Simulation summary

According to DFT-PBEsol, Zr$_{4}$Ge$_{2}$CN in #164 has a density of states within about 0.2 eV of the Fermi energy of 0.364 states/eV per atom, a VRH shear modulus G of 93.03 GPa, a Young's modulus E in the Hill approximation of 234.4 GPa, an elastic modulus C$_{11}$ of 263.3 GPa, an elastic modulus C$_{12}$ of 99.64 GPa and an elastic modulus C$_{13}$ of 116.3 GPa.
According to MS-PBEl, Ag$_{3}$CuPd$_{2}$Sn$_{2}$ in #38 has a density of states within about 0.2 eV of the Fermi energy of 0.347 states/eV per atom.
According to rev-vdW-DF2, TiRhAg$_{2}$ in #139 has a density of states within about 0.2 eV of the Fermi energy of 0.449 states/eV per atom and a ⟨v$_{F}$⟩ of 3.911 10⁵ m/s.
At the DFT (LDA) level, MgPt$_{2}$Ni in #65 (+2.25% shear strain between [010] and [100]) shows a density of states within about 0.2 eV of the Fermi energy of 1.020 states/eV per atom, a ⟨v$_{F}$⟩ of 3.458 10⁵ m/s and a largest on-site spin moment of 0.000 μB.
According to r2SCAN+D3(BJ), LuHI in R-3m (remark: doubtful: the average over energy may be far from the value at the Fermi level itself, and can even change the other way) has a density of states within about 0.2 eV of the Fermi energy of 0.201 states/eV per atom.
At the LAK level, TiPt$_{4}$Al in #65 (+2% biaxial strain in the (001) plane) shows a density of states within about 0.2 eV of the Fermi energy of 0.392 states/eV per atom.
At the DFT-r2SCAN level, Zr$_{2}$Zn$_{3}$Ga in #25 shows a density of states within about 0.2 eV of the Fermi energy of 0.463 states/eV per atom, a ħω_p (directional average) of 3.592 eV and a bulk resistivity × MFP, directional mean of 17.00 10⁻¹⁶ Ω m².
At the DFT (LDA) level, PtAg$_{5}$ in #65 shows a density of states within about 0.2 eV of the Fermi energy of 0.279 states/eV per atom.
According to TPSS, Ag$_{3}$PSe$_{4}$ in #215 has a density of states within about 0.2 eV of the Fermi energy of 0.151 states/eV per atom.
According to vdW-DF, HgAl$_{2}$ in #225 has a density of states within about 0.2 eV of the Fermi energy of 0.300 states/eV per atom and a ⟨v$_{F}$⟩ of 11.09 10⁵ m/s.
At the PBEsol+SOC level, PtNi in R-3m (on the lattice of CuNi) shows a density of states within about 0.2 eV of the Fermi energy of 1.325 states/eV per atom, a largest on-site spin moment of 0.566 μB and a highest atom-resolved orbital moment m$_{L}$ in absolute value of 0.027 μB. In the lab, unstrained Ni0.5Pt0.5 (alloy, Fm-3m) shows an ordered moment of 0.28 μB (for Ni, magnetic diffuse neutron scattering).
According to rVV10, Zr$_{2}$TiTe$_{6}$ in #164 has a density of states within about 0.2 eV of the Fermi energy of 0.430 states/eV per atom, a VRH shear modulus G of 19.41 GPa, a Young's modulus E in the Hill approximation of 48.30 GPa, an elastic modulus C$_{11}$ of 70.74 GPa, an elastic modulus C$_{12}$ of 17.02 GPa and an elastic modulus C$_{13}$ of 16.99 GPa.